DFT results

formula  space group  system  method  remark  result  expt.
RbBr  Pm-3m  -  RPBE  doubtful: it includes the strain energy of another functional's geometry  formation energy -1.6 eV/atom  RbBr (cubic, Fm-3m): formation enthalpy = -394.6 kJ/mol (298 K)
Al2O3 (11-20)  R-3  7.2 Å thin film  SevenNet-l3i5+D3(BJ) (machine-learned potential)  -  surface energy 2.0 J/m2  Al2O3 (phase not stated): mean surface energy = 0.905 J/m² (face)
GeSe  -  sheet  PBEsol  -  lattice constant a 3.941 Å; lattice constant b 4.081 Å; height between the outermost atoms 2.629 Å  -
InSb  -  thin film exposing the (110) face, approximately 9 Å thick  PBEsol  -  ionization energy 4.6 eV  -
Li3YBi2 (10-10)  P-3m1  12.1 Å thin film  PBEsol  doubtful  density of states within about 0.2 eV of the Fermi level 0.126 states/eV per atom  -
AgP2BiSe6  R-3  -  HSE06@PBE  -  calculated band gap 2.0 eV  band gap = 1.4 eV (powder, 295 K, diffuse reflectance)
HfTiNbN3  C2  P_{N} defect (site 2 of 3), 1/15 substitution  PET-MAD-S 1.6 (machine-learned potential)  -  substitution energy 3.1 eV  -
NbVO5 (010)  Cm  9.3 Å thin film  HSE06  -  electron affinity 4.7 eV  -
Ti5NbN6  C2/m  -  PBEsol  -  density of states within about 0.4 eV of the Fermi level 0.414 states/eV per atom  -
LiMgFe4O8  F-43m  -  HSE06  not the ground state; doubtful: the run may have ended in a false, metastable or unconverged electronic or spin state  calculated band gap 0.0 eV  -
TiSb2 (101)  I4/mcm  10.8 Å thin film  r2SCAN  -  surface energy 0.9 J/m2  -
Mg2SnSiN4  I-4  Mg_{Si}⁰ defect, 32 atoms per supercell  PBEsol  -  mean outward shift of the defect site's first shell of neighbours 0.259 Å; largest shift of a host atom 0.261 Å  -